PW91 gives CdZn3S4 (Amm2, #38) a volume per atom of 23.1 Å^3/atom.
DFT (LDA) predicts that RhCo2Ag (P3m1) has a density of states within about 0.2 eV of the Fermi energy of 0.869 states/eV per atom, an average v_F of 3.488 10⁵ m/s, a spin polarization near the Fermi level of -20.45 % and a maximum spin magnetic moment on a single atom of 1.791 Bohr magnetons.
DFT-r2SCAN predicts that Pb2ScNbO6 (Amm2) (remark: doubtful) has an average electron effective mass of 0.89 m₀.
PET-OMAD-S (machine-learned potential) predicts that TaNbN (P3m1, #156) has a ΔE_f of -0.97 eV/atom.
rigid-ion Morse (force field) gives BaSr2MgSn2O8 (P-3m1, #164) a volume per atom of 15.9 Å^3/atom.
PET-OMat-S (machine-learned potential) predicts that ZrTa5C6 (P-3m1, #164) (-1% isotropic strain within the (0001) plane) has a strain energy of 3.892 meV per atom and an avg. in-plane stress (+ = tension) of -5.494 GPa.
DFT-PBEsol gives Y2TiO5 (Cmcm, #63) (remark: doubtful) an average electron effective mass of 4.47 m₀.
DFT-PBE predicts that Si6GeSn5 (P3m1, #156) (-2% isotropic strain within the (0001) plane) has a cell length a of 4.131 Å, a c of 21.07 Å, a mass per unit volume of 4.451 g cm⁻³, an average nearest-neighbor distance ⟨d_NN⟩ of 2.484 Å, a minimum first-shell distance around Sn of 2.568 Å and a first-shell Sn bond distance (max.) of 2.857 Å.
DFT-PBEsol gives antifluorite Mg2Sn (Fm-3m, #225) (at a pressure of 6 GPa) a volume per atom of 23.0 Å^3/atom. Measurements on Mg2Sn (Fm-3m) at ambient pressure find a volume of 25.80 Å³/atom (diffraction).
DFT-PBEsol gives Y6ScAlN8 (P2/m, #10) (+1% uniaxial deformation along [100]) a strain energy of 1.026 meV per atom and a uniaxial stress (tension positive) of 2.575 GPa.
DFT-PBEsol predicts that KLaHf2O6 (Pmm2) has a volume per atom of 13.7 Å^3/atom.
MACE-MPA-0 (machine-learned potential) predicts that HfTi2VO8 (P2, #3) has a volume per atom of 11.0 Å^3/atom.
DFT-PBE gives PdIr3GeSi (Pmma, #51) (at a pressure of 3 GPa) a first-shell Ge bond distance (max.) of 2.803 Å and a dilatation ΔV/V of -1.315 %.
LDA (VWN) gives YIn3 (Pm-3m) (on the lattice of YTl3) a density of states within about 0.2 eV of the Fermi energy of 0.459 states/eV per atom.
rev-vdW-DF2 predicts that 1T-TaSe2 (P-3m1, #164) (-2% isotropic strain within the (0001) plane) has a volume per atom of 21.2 Å^3/atom. Experimentally, unstrained TaSe2 (P63/mmc) has a volume of 21.67 Å³/atom (diffraction).
PET-MAD-S 1.6 (machine-learned potential) predicts that InGaAlP3 (P3m1, #156) (remark: without LO-TO splitting) has a highest phonon wavenumber at q = 0 (without LO–TO splitting) of 433 cm-1.
rev-vdW-DF2 gives WReSe2Te2 (P3m1) a volume per atom of 22.7 Å^3/atom.
GFN1-xTB (tight binding) gives a nanosheet of WPt2S6 a density of states within about 0.2 eV of the Fermi energy of 0.871 states/eV per atom.
DFT-PBE predicts that RbFe2In9 (Cmmm, #65) has a volume per atom of 25.1 Å^3/atom.
PW91 predicts that CdNi3O4 (Pm-3m, #221) has a calculated electronic band gap of 0.00 eV.
PET-OMAD-S (machine-learned potential) predicts that SiSn (Cm, #8) has a ΔE_f of 0.14 eV/atom.
HSE06@PBE predicts that baddeleyite (ZrO2) (-2.25% isotropic strain within the (010) plane) has a calculated electronic band gap of 5.74 eV. When unstrained ZrO2 (P21/c) is measured, the band gap is 5.5 eV.
AM05 gives ThNi2Ge2 (I4/mmm) a volume per atom of 16.4 Å^3/atom.
DFT-PBEsol gives VNbO4 (Cmmm, #65) (at a pressure of 16 GPa) a density of states within about 0.2 eV of the Fermi energy of 0.525 states/eV per atom, a spin polarization near the Fermi level of 79.06 % and a maximum spin magnetic moment on a single atom of 1.379 Bohr magnetons.
DFT-PBE gives TaNb3N4 (Pmm2) a density of states within about 0.2 eV of the Fermi energy of 0.203 states/eV per atom.
LAK predicts that In4AlBN6 (P3m1, #156) (at a pressure of 16 GPa) has a calculated electronic band gap of 0.67 eV.
DFT (LDA) predicts that Sn2CGe (Pmm2) has a density of states within about 0.2 eV of the Fermi energy of 0.456 states/eV per atom.
PBE+D3(BJ) predicts that W2Mo2S7Se (Pm, #6) has a minimum first-shell distance around W of 2.394 Å and a first-shell W bond distance (max.) of 2.528 Å.
DFT-PBE gives Ta5Nb3C8 (R3m) (+1.5% uniaxial strain along [0001]) a density of states within about 0.4 eV of the Fermi energy of 0.346 states/eV per atom, a strain energy of 3.417 meV per atom and a uniaxial stress (tension positive) of 6.528 GPa.
HSE06@PBE predicts that Ga2PAs (Pmc21, #26) (+3.6% uniaxial deformation along [010]) has a calculated lowest direct band-gap energy E_dir of 1.221 eV. When GaP0.5As0.5 (alloy, F-43m) is measured, the smallest direct gap is 2.04 eV (polycrystal, 1e+17 carriers per cm³, 300 K, electroreflectance).
DFT-PBEsol gives mu-Nb6Co7 (+3% biaxial strain parallel to (0001), zero out-of-plane strain) an average nearest-neighbor distance ⟨d_NN⟩ of 2.524 Å, a minimum first-shell distance around Nb of 2.624 Å and a first-shell Nb bond distance (max.) of 3.158 Å.
DFT-PBEsol predicts that ScGaN2 (R-3m, #166) (constrained to the ScAlN2 lattice) has an average electron effective mass of 0.47 m₀.